[hybrid DFT (HSE06)] cesium yttrium telluride CsYTe2 [R3m, rhombohedral]: calculated lowest direct bandgap = 2.53 eV
[DFT (r2SCAN)] Li5Pt2P2 [R-3m]: average volume per atom = 14 Å³ per atom
[r²SCANh] KNa2BP2 [C2/m, monoclinic]: average volume per atom = 25 Å³ per atom
[r²SCAN+rVV10] SeO2 [P41, tetragonal]: total magnetic moment per atom = 0.0 Bohr magnetons per atom
[r²SCAN+rVV10, averaged at 300 K] InOI [Pmmn, orthorhombic]: average effective mass of holes = 0.96 m_e
[hybrid DFT (HSE06)] sodium terbium chloride Na3TbCl6 [R3, rhombohedral] (remark: 4f levels left out): calculated E_gap = 6.8 eV
[a calculation of effective masses (r²SCAN on HSE06's structure, without spin-orbit coupling)] Pb2ScSbO6 [R3, rhombohedral]: r2SCAN-calculated average m_h* = 1.10 m_e, electron density-of-states effective mass = 0.83 m_e, lightest principal electron mass = 0.39 m_e, electron effective mass in the heaviest direction = 0.40 m_e, vertical energy gap from the conduction band edge to the next band up = 0.94 eV, hole DOS mass = 2.94 m_e
[DFT (r2SCAN)] K2NiF4-type K2ZnF4: average volume per atom = 15 Å³ per atom; vs experiment: volume = 15.42 Å³/atom (diffraction)